First-principles data

At the r2SCAN level, ZnPb₄S₅ (R3̄m) shows a conduction-band effective mass of 0.28 m_0.

At the r2SCAN level, In₂Si₂S₅O (Cm) shows a conduction-band effective mass of 0.52 m_0.

At the vdW-DF-cx level, Ni3AlZn2Ga (C2/m) (-0.8% biaxial strain in the (010) plane) shows a mean density of states in a window of roughly ±0.2 eV centred on EF of 0.499 states/eV per atom.

In the lab, unstrained ScCuO2 (3-layer polytype, R-3m) shows an optical gap of 3.88 eV (powder, UV-vis absorption spectra). According to CAM-B3LYP, 2H-ScCuO₂ (P6₃/mmc) ([112̄0]–[11̄00] shear strain: +3%) has a computed minimum direct band gap of 6.995 eV.

At the HSE06 level, MgHg₇S₄Se₄ (P3m1) shows a computed minimum direct band gap of 0.213 eV.

In the lab, unstrained VAu2 (Cmcm) shows a volume of 15.93 Å³/atom (diffraction). According to HSE06, VAu2 (Cmcm) (-1.5% uniaxial strain along [100]) (remark: doubtful) has a V/N of 17.0 Å³ per atom.

According to LDA, selenium dioxide (SeO₂) (Pmc2₁) ((010) biaxial strain, ε = +2%) has a computed minimum direct band gap of 3.708 eV.

At the r2SCAN level, MnGeF6 (P-1) shows an enthalpy of formation of -2.79 eV atom⁻¹.